Computed values

LDA run on ordered SnS0.5Se0.5, two-dimensional crystal, in the Ge2SSe lattice finished: ionization energy = 4.4 eV
PBEsol run on ordered Mg0.5Zn0.5 [P6_3/mmc], +2% (0001) biaxial strain, out-of-plane dimension fixed finished: density of states within about 0.4 eV of the Fermi level = 0.325 states/eV per atom, mean in-plane stress, positive in tension = 2.567 GPa
PET-OMAD-S+D3(BJ) (machine-learned potential) run on In2Al5PAs6 [Cm], +5.4% shear strain between [100] and [010] finished: energy relative to the unstrained cell = 5.329 meV/atom, shear stress = 1.379 GPa
r2SCAN run on Li3SbTe4 [P-43m] finished: bulk modulus = 6 GPa
PBEsol run on ZrNbSi2 [Pmmm], P = 5 GPa finished: lattice constant a = 3.672 Å, lattice constant b = 3.791 Å, lattice constant c = 4.571 Å, density = 6.272 g/cm³, mean distance to the nearest neighbour = 2.639 Å, shortest distance from Zr to its first shell of neighbours = 2.639 Å
PBE run on rock-salt ZnO [Fm-3m], -3% biaxial strain in the (110) plane finished: density = 6.828 g/cm³, mean distance to the nearest neighbour = 2.104 Å, shortest distance from Zn to its first shell of neighbours = 2.104 Å, longest distance from Zn to its first shell of neighbours = 2.171 Å, strain normal to the (110) plane = 3.041 %; vs measured: unstrained ZnO (rock salt, Fm-3m): density 6.91 g/cm³
PBE+D3(BJ) run on NbWS2Se2 [Pm], under uniaxial strain of -1.5% in the [010] direction finished: volume = 19 Å³/atom
PBE0@PBE run on wurtzite AlN [P63mc], +3% biaxial strain in the (0001) plane finished: calculated band gap = 5.6 eV; vs measured: unstrained AlN (wurtzite, P63mc): band gap 6.2 eV (300 K, direct)
GFN1-xTB (tight binding) run on ordered Si0.5Ge0.5 [R-3m], under uniaxial strain of -1% in the [11-20] direction finished: energy relative to the unstrained cell = 0.810 meV/atom, uniaxial stress, positive in tension = -1.081 GPa
AM05 run on Cu2FeSe3 [P-6m2] (remark: not the ground state) finished: density of states within about 0.4 eV of the Fermi level = 0.735 states/eV per atom, spin polarisation near the Fermi level = -59.43 %, largest spin moment on one atom = 3.138 μB
GFN1-xTB (tight binding) run on GeSi2N4 [Imma], +0.8% (001) biaxial strain finished: volume = 10 Å³/atom
r2SCAN run on NbO2 (niobium dioxide) [I4_1/amd], -1.5% (110) biaxial strain, out-of-plane dimension fixed finished: density of states within about 0.2 eV of the Fermi level = 0.220 states/eV per atom, energy relative to the unstrained cell = 7.555 meV/atom, mean in-plane stress, positive in tension = -6.548 GPa
rev-vdW-DF2 run on PtWSe4 [P2/m] finished: volume = 22 Å³/atom
PBE run on CuCr2O4 (copper(II) chromite) [Fd-3m], +1.5% (111) biaxial strain, out-of-plane dimension fixed (remark: doubtful) finished: density of states within about 0.4 eV of the Fermi level = 0.518 states/eV per atom, spin polarisation near the Fermi level = 98.56 %
LDA run on GeSi5 [I-4m2] finished: volume = 20 Å³/atom
HSEsol run on ordered Zr0.25Hf0.25Ti0.5O2 [P-1] finished: calculated smallest direct gap = 3.598 eV
PBE run on KScAu2Al2 [Cm] finished: density of states within about 0.2 eV of the Fermi level = 0.611 states/eV per atom
revPBE run on LiNbCl3 [P6_3/mmc] finished: energy of formation = -1.1 eV/atom
PBEsol run on LiBrF [I4/mmm] finished: lowest optical phonon at the zone centre (negative if imaginary) = -226.6 cm⁻¹
SCAN run on ordered Sn0.25Si0.75 [Pmma] finished: density of states within about 0.2 eV of the Fermi level = 0.099 states/eV per atom
PBE run on Pt3P [I-4] finished: density = 16.35 g/cm³, mean distance to the nearest neighbour = 2.373 Å, lattice constant a = 11.57 Å, lattice constant c = 3.736 Å, mean distance from the Pt site to its first shell of neighbours = 2.962 Å
LAK run on BaHg2PAs [P4mm] finished: density of states within about 0.2 eV of the Fermi level = 0.090 states/eV per atom
Stillinger-Weber (force field) run on WSe2, sheet, +0.5% biaxial strain in its plane finished: lowest optical phonon at the zone centre (negative if imaginary) = 173.7 cm⁻¹
PBE run on In2O3 (indium(III) oxide) [P-3m1], in the Y2O3 lattice finished: density of states within about 0.2 eV of the Fermi level = 0.019 states/eV per atom
optB88-vdW run on Ga3Al3NAs5 [Pmm2], +1.6% (001) biaxial strain finished: mean electron mass = 0.19 m_e
r2SCAN run on ordered Sc0.75Al0.25N [Cmmm] finished: calculated band gap = 0.6 eV
PBEsol run on MgSn2O5 [Cmcm], uniaxially strained by +2% along [010], zero transverse strain finished: mean electron mass = 0.26 m_e
PBE run on Li3Al2 [R-3m], +3.6% biaxial strain in the (11-20) plane finished: density of states within about 0.2 eV of the Fermi level = 0.202 states/eV per atom, energy relative to the unstrained cell = 11.73 meV/atom, mean in-plane stress, positive in tension = 3.134 GPa
LDA run on NaCl-type indium monotelluride, +1% (001) biaxial strain finished: calculated band gap = 0.0 eV; vs measured: unstrained InTe (tetragonal TlSe-type, I4/mcm): band gap 0.4 eV (77 K, scanning tunnelling spectroscopy)
LDA run on ordered Ga0.5Al0.5N [I4_1/amd] (remark: doubtful: it includes the strain energy of another functional's geometry) finished: energy relative to the P2/m structure = 2.99 meV/atom
PBEsol run on Ni7Al2Sn2 [P-6m2] finished: energy of formation = -0.3 eV/atom
MACE-MPA-0 (machine-learned potential) run on CuIn2Al3O8 [Cm], -0.8% (001) biaxial strain finished: energy relative to the unstrained cell = 1.033 meV/atom, mean in-plane stress, positive in tension = -1.821 GPa